Computed values

1. In3GaN4 (space group Cm): DFT (PBE) average of the 4 shortest interatomic distances from the N site 2.135 Å
2. monoclinic PbGeO2 (space group Cm, monoclinic), under 1 GPa pressure: HSE06@PBE calculated band gap 2.22 eV
3. cubic perovskite SnCaO3: r2SCAN meta-GGA ρ_calc 5.272 g cm⁻³, mean distance to the closest neighbouring atom 2.178 Å, a-axis length 4.023 Å, average of the 12 shortest interatomic distances from the Ca site 2.845 Å; vs observed: a = 3.8 Å (diffraction); SnCaO3 (perovskite type, Pnma): density 5.572 g/cm³ (X-ray cell volume)
4. rhombohedral MgPbS2 (space group R3m, rhombohedral), under 6 GPa pressure: DFT-LDA a-axis length 3.835 Å, lattice constant c 22.65 Å, ρ_calc 5.107 g cm⁻³, mean distance to the closest neighbouring atom 2.433 Å, d_min(Pb–first shell) 2.664 Å, largest Pb–ligand distance in the first coordination shell 2.664 Å
5. cubic TaKO3 (space group Pm-3m, cubic), uniaxial [110] strain of +3%, laterally clamped: DFT (PBEsol) mean distance to the closest neighbouring atom 2.172 Å, d_min(O–first shell) 1.995 Å, largest O–ligand distance in the first coordination shell 2.025 Å
6. trigonal Zr2TaSi3C6 (space group P3m1, trigonal): PET-MAD-S 1.6 (machine-learned potential) GH 72.01 GPa, Hill-averaged Young's modulus 190.9 GPa, elastic tensor component C11 333.9 GPa, elastic tensor component C12 96.25 GPa, elastic tensor component C13 93.80 GPa, elastic tensor component C33 410.5 GPa
7. TiSeTe (space group P-6m2), on the lattice of MoSeTe: PW91 electronic density of states near the Fermi level (within about 0.2 eV) 0.706 states/eV per atom
8. trigonal GaBiCu2O4 (space group P-3m1, trigonal): DFT (PBEsol) bulk modulus B 115 GPa
9. CsCl-type CdGd: DFT (PBEsol) average volume per atom 25.6 A^3/atom
10. orthorhombic Ni2Co4MoTa (space group Amm2, orthorhombic), +0.8% equibiaxial strain in (010): DFT-LDA calculated band gap 0.00 eV
11. rhombohedral InSc2Y2N5 (space group R3m, rhombohedral), -4.5% (11-20) biaxial strain, out-of-plane dimension fixed: DFT (PBE) (remark: doubtful) electron band mass 0.32 m_0
12. orthorhombic Ta2SrNaO6 (space group Cmmm, orthorhombic), -2% equibiaxial strain in (001): DFT-LDA largest O–ligand distance in the first coordination shell 2.013 Å, out-of-plane strain normal to (001) 1.015 %